First-principles data

Calculations on ZrNb7N8 in Pmmm with PBEsol yield a calculated energy gap of 0.00 eV.
Calculations on monoclinic ZrGeSiO<sub>6</sub> in P2, monoclinic with HSE06 yield a calculated energy gap of 6.33 eV.
With HSE03, we obtain for tetragonal Mg<sub>2</sub>Pb<sub>3</sub>Se<sub>5</sub> in I4/mmm, tetragonal (-0.8% uniaxial strain parallel to [100]) a calculated energy gap of 0.92 eV.
Calculations on cubic SiC<sub>7</sub> in P-43m, cubic (under biaxial strain of -1% in the (001) plane) with GW (G0W0@PBE) yield a calculated energy gap of 3.67 eV.
Calculations on zinc-blende AlAs in F-43m (+2.25% biaxial strain in the (001) plane) with LDA yield a calculated energy gap of 1.33 eV. Measurements on unstrained AlAs (F-43m) find a band gap of 2.16 eV.
With vdW-DF-cx, we obtain for hexagonal AlVTe<sub>4</sub> in P-6m2, hexagonal a calculated energy gap of 0.00 eV.
With r2SCAN, we obtain for orthorhombic ordered W<sub>0.5</sub>Mo<sub>0.5</sub>O<sub>3</sub> in Pmm2, orthorhombic a calculated energy gap of 0.49 eV.
With TPSS, we obtain for trigonal Fe<sub>2</sub>Ni in P-3m1, trigonal (under biaxial strain of -3.6% in the (0001) plane) a calculated energy gap of 0.00 eV.